First-principles data

HSE run on orthorhombic HfZn2O4(0 1 0) surface (Pbam, #55), thickness t = 14.4 Å finished: computed direct band gap = 4.517 eV
HSE run on MgTe2 (Pnnm) finished: computed direct band gap = 1.501 eV
HISS run on tetragonal AgRbC2(1 1 0) surface (P4/mmm, #123), thickness t = 9.5 Å finished: computed direct band gap = 3.961 eV
HISS+SOC run on tetragonal ZnHg2CdS4(1 0 0) surface (I-42m, #121), thickness t = 11.5 Å finished: computed direct band gap = 2.260 eV
HSE run on trigonal Zn6Se5Te(10-10) surface (P31m, #157), thickness t = 6.0 Å finished: computed direct band gap = 3.187 eV
revTPSS run on Bi2S2Se (Immm), (010) surface, 13.8 Å film finished: computed direct band gap = 1.201 eV
BLYP run on VMoO5 (Cm), (010) surface, 7.4 Å film finished: computed direct band gap = 0.215 eV; vs experiment: bulk VMoO5 (P4/n): optical gap 0.9 eV (direct allowed extrapolation, lower of two edges, photoacoustic spectroscopy)
HSE03 run on SrZnO2 (Pnma), (100) surface, 11.6 Å film (remark: doubtful: the cells may differ in a second way, such as a distortion that only some of them made, so their differences needn't come from the stated change) finished: computed direct band gap = 2.365 eV; vs experiment: SrZnO2 (Pnma): band gap 3.95 eV (nanostructure, optical absorption edge)